First-principles data

At the r²SCAN+rVV10 level, (H₃O)NH₄Ge₂I₆ (R3) shows a formation energy of -0.46 eV/atom.

At the r2SCAN level, the (201) surface plane of Hf₃BO (Pnma) shows a surface energy of 2.31 J/m2.

At the r2SCAN level, the (112) surface plane of ordered Na₀.₈₇₅Li₀.₁₂₅ (P4/mmm) shows a work function of 2.89 eV.

According to r2SCAN, the (012) surface plane of Fe₂NiAl₃ (Pmmm) (remark: perhaps lowered by a distortion) has a surface energy of 1.97 J/m2.

At the r²SCAN+rVV10 level, zinc metaarsenite (ZnAs₂O₄) (P4₂/mbc) shows a net magnetic moment of 0.00 μB/atom.

According to r²SCAN, Reuss's bound at 300 K, Mg₈WO₄(SO₄)₇ (Cmm2) has a Reuss bulk modulus at 300 K by r2SCAN of 61.7 GPa.

According to r2SCAN, the (310) surface of Ni8Ir18Au (Immm) (no spin) has a work function of 5.07 eV.

At the r2SCAN level, SrAu2O4 (I41/a) shows a volume of 14.0 Å³/atom. In the lab, SrAu2O4 (I41/a) shows a volume of 13.88 Å³/atom (diffraction).